According to r²SCAN, Rh₄TiAl₅ (space group P4/mmm) has a density of states within about 0.2 eV of the Fermi level of 0.323 states/eV per atom.

At the HSE level, CsRb2KH4 (space group P4/mmm) (-4.5% biaxial strain in the (001) plane, other dimensions held) shows a calculated band gap of 3.10 eV.

According to B3LYP, Ag2HgSiSTe3 (space group Cm) has a calculated band gap of 1.29 eV.

At the PET-OMAD-S (machine-learned potential) level, half-Heusler TiPtSn shows a shear modulus (Hill average) of 54.96 GPa, a Young's modulus (Hill average) of 146.2 GPa, an elastic constant C11 of 203.3 GPa, an elastic constant C12 of 112.8 GPa, an elastic constant C44 of 62.61 GPa and a Poisson's ratio (Hill average) of 0.330.

According to LDA, MgGeTe₂ (space group P6₃mc) has an elastic constant C13 of 22.44 GPa, an elastic constant C33 of 82.22 GPa, an elastic constant C44 of 4.85 GPa and a Poisson's ratio (Hill average) of 0.389.

At the r²SCAN+rVV10 level, PbSbO₂Br (space group P2₁/m) shows a formation energy of -1.41 eV per atom.

When AlN (F-43m) is measured, the smallest direct gap is 5.93 eV (film, spectroscopic ellipsometry). According to TASK, AlN (space group P4₂/mnm) (-1% biaxial strain in the (110) plane) has a calculated smallest direct gap of 5.657 eV.

At the HISS+SOC level, CsKRb₂Li₄Te₄ (space group I4mm) (remark: doubtful: it includes the strain energy of another functional's geometry) shows an energy of mixing from CsRbLi2Te2 and KRbLi2Te2 in the P4mm structure of 1.906 meV/atom.

According to HSE, Li₅NBr₂ (space group Immm) (at 4 GPa) has a calculated band gap of 3.60 eV.

At the GGA-PBEsol level, SrGe2 (space group R-3m) shows a lowest optical phonon at the zone centre (negative if imaginary) of 100.4 cm⁻¹.

According to BEEF-vdW, breithauptite (NiSb) has a density of states within about 0.2 eV of the Fermi level of 0.570 states/eV per atom and a mean Fermi velocity of 6.309 10⁵ m/s.

According to LDA, CoPtCu (space group Imm2) has a net magnetic moment of 0.70 μB per atom.